DFT results

In experiments on the (110) surface of ZnSe (F-43m), the ionisation energy is 6.82 eV ((110) face, photothreshold). DFT-PBE gives the (110) surface of zinc-blende ZnSe in F-43m (6.1 Å film) an ionization energy of 5.71 eV.
DFT (LDA) gives Br substituting for Se (next to 2 Hf and 1 Ta) in HfTaSe2Te2 in Pm (1 in 8) a density of states within about 0.4 eV of the Fermi level of 0.421 states/eV per atom.
DFT-PBE predicts that Br substituting for S (site 4 of 5) in a sheet of W2MoS5Se (1 in 15) has a lattice constant a of 3.222 Å, a lattice constant b of 16.70 Å, a height between the outermost atoms of 3.508 Å, a mean distance from the doped site to its 3 nearest neighbours of 2.699 Å and a change in area per atom of 0.720 %.
DFT-PBE predicts that the (001) surface of ZnWO4 in P2/c (7.4 Å film) has an electron affinity of 5.45 eV.
DFT-PBE predicts that the (100) facet of PtGe₂ in Pnnm, #58 (11.7 Å film) has a density of states within about 0.2 eV of the Fermi level of 0.501 states/eV per atom.
PET-OMat-S (machine-learned potential) gives the (110) surface of Mo2Co2Ni in I4/mmm (5.5 Å film) a surface energy of 2.62 J/m2.
DFT-PBE predicts that the (100) facet of Ga₃PSb₂ in I4̄m2, #119 (8.5 Å film) has an ionization energy of 4.54 eV.
DFT (r2SCAN) predicts that a Ti dopant on a Nb site (TiNb) (site 1 of 2) in NaLiNb₂O₆ in R3, #146 (25% Ti) has a calculated widest gap near the Fermi level of 3.251 eV and a calculated gap between filled and empty levels of 0.000 eV.
DFT-PBE predicts that the (100) surface of β-AgMgSb in P4/nmm (11.1 Å film) has a surface energy of 0.45 J/m2.
DFT (r2SCAN) predicts that a neutral Ba monovacancy (VBa) in BaHg in Pm3̄m, #221 (32-atom cell, Hg-rich) has a defect formation energy of 0.69 eV.
DFT-PBE gives the (010) facet of TiNbMo₂ in Imm2, #44 (4.4 Å film) a density of states within about 0.2 eV of the Fermi level of 1.292 states/eV per atom.
DFT-PBEsol gives a neutral Mo monovacancy (VMo) in MoSi₄C₅ in P3m1, #156 (40-atom cell) (remark: doubtful: the cell isn't fully relaxed) a density of states within about 0.4 eV of the Fermi level of 0.173 states/eV per atom.
DFT (LDA) predicts that a two-dimensional structure of PdTa₂S₄Se₂ in C2/m, #12 (1 layer) (remark: doubtful: it includes the strain energy of another functional's geometry) has an energy of formation of -0.87 eV/atom.
DFT-PBEsol gives a neutral Mg monovacancy (VMg) (6-fold site) in Mg₂Pd₃O₈ in P6₃mc, #186 (26-atom cell) a net spin moment of the cell of 2 μB and a largest spin moment on one atom of 0.164 μB.
In the lab, MoSe2 (R3m) shows an optical gap of 1.54 eV (nanostructure, 1 layer, photoluminescence). HSE06@PBE predicts that a two-dimensional structure of rhombohedral MoSe₂ (1 layer) (remark: doubtful: the step to a band edge, which was taken from another method's bands, may not hold here) has a calculated band gap of 1.98 eV.
PBE+D3(BJ) gives a Sb dopant on a Pb site (SbPb) in vacancy-ordered double perovskite Cs₂PbCl₆ in Fm3̄m, #225 (1 in 4) a substitution energy of -0.39 eV.